Formula & Space group & Case & Method & Result & expt. \\
\hline
K5CoO2Te & P4/mmm & - & r²SCAN+rVV10 & computed energy gap 0.73 eV & - \\
cubic antiperovskite Mg$_3$NSb & - & start: r²SCAN & G0W0 from r²SCAN & lowest direct QP gap from one-shot GW starting from r2SCAN 1.85 eV; lowest direct bandgap relative to the fundamental bandgap (one-shot GW from r2SCAN) 0.12 eV & Mg3NSb (Pm-3m): smallest direct gap = 1.3 eV (film, 295 K, optical absorption onset) \\
CGe$_3$V$_5$ & P6$_3$/mcm & - & DFT-r2SCAN & cell volume per atom 12.7 A^3/atom & - \\
Pd$_3$Zn$_4$ & R$\bar{3}$m & - & DFT-r2SCAN & bulk modulus 145 GPa; shear modulus 31 GPa; tensile modulus 88 GPa & - \\